DFT results

LaPtSi in I41md, tetragonal by r²SCAN → cell volume per atom 22.2 Å^3/atom
PbZrO3 in P4mm, tetragonal by PBEsol → cell volume per atom 14.4 Å^3/atom [lab value: PbZrO3 (Pbam): volume 14.25 Å³/atom (300 K, diffraction)]
SrH2 in Fm-3m, cubic by PET-OMat-S+D3(BJ) (machine-learned potential) → cell volume per atom 16.3 Å^3/atom [lab value: SrH2 (Pnma): volume 14.93 Å³/atom (293 K, diffraction)]
Cd3ZnS2TeSe in Pm, 1 + 1 superlattice by Stillinger-Weber (force field) → cell volume per atom 26.2 Å^3/atom
TiAlW4 in Cmmm, orthorhombic, superlattice with 1/1 periodicity by PET-OMat-S (machine-learned potential) → cell volume per atom 16.0 Å^3/atom
WMoS4 in P-6m2 by rVV10 → cell volume per atom 18.6 Å^3/atom
Ta2MoWN4 in P-6m2, 2 + 2 superlattice by PBEsol → cell volume per atom 10.3 Å^3/atom
ordered NiSi0.75Ge0.25 in Pm, monoclinic by SevenNet-l3i5 (machine-learned potential) → cell volume per atom 12.5 Å^3/atom